DFT results

hexagonal Mn₃Ge (space group #194) | PBE | Mn spin magnetic moment m_s: 1.88 μB [experiment: ordered moment = 2 μB (hexagonal, for Mn, neutron diffraction)]
Heusler MnRu₂Si (space group #225) | r2SCAN0 | Mn spin magnetic moment m_s: 3.84 μB
rhodochrosite (manganese carbonate) | optB88-vdW | Mn spin magnetic moment m_s: 4.17 μB [experiment: ordered moment = 5 μB (calcite, for Mn)]
cubic perovskite KMnF3 (space group Pm-3m) | optB88-vdW | Mn spin magnetic moment m_s: 4.11 μB [experiment: ordered moment = 5.1 μB (perovskite, for Mn, neutron diffraction)]
MnAl2O4 spinel (space group Fd-3m) | optB86b-vdW | Mn spin magnetic moment m_s: 3.85 μB [experiment: ordered moment = 3.91 μB (cubic, for Mn, 4.2 K)]
Cu2Sb-type dimanganese antimonide | r2SCAN0 | Mn spin magnetic moment m_s: 4.69 μB [experiment: ordered moment = 3.87 μB (single crystal, for Mn, single-crystal neutron diffraction extrapolated to 0 K)]
cesium manganese bromide (CsMnBr₃) (space group #194) | r2SCAN+D3 | Mn spin magnetic moment m_s: 4.47 μB [experiment: ordered moment = 3.5 μB (CsNiCl3 type, for Mn, 4.5 K)]
InMnCu₂ (space group #225) | LDA | Mn spin magnetic moment m_s: 3.30 μB
rutile manganese(II) fluoride (space group #136) | optB88-vdW | Mn spin magnetic moment m_s: 4.14 μB [experiment: ordered moment = 5 μB (rutile, for Mn)]
Mn3Al2Si3O12 (space group Ia-3d) | r2SCAN0 | Mn spin magnetic moment m_s: 4.38 μB
columbite manganese niobate | HSE06 | Mn spin magnetic moment m_s: 4.24 μB
C14 Mn₂Sc (space group #194) | HSEsol | Mn spin magnetic moment m_s: 4.06 μB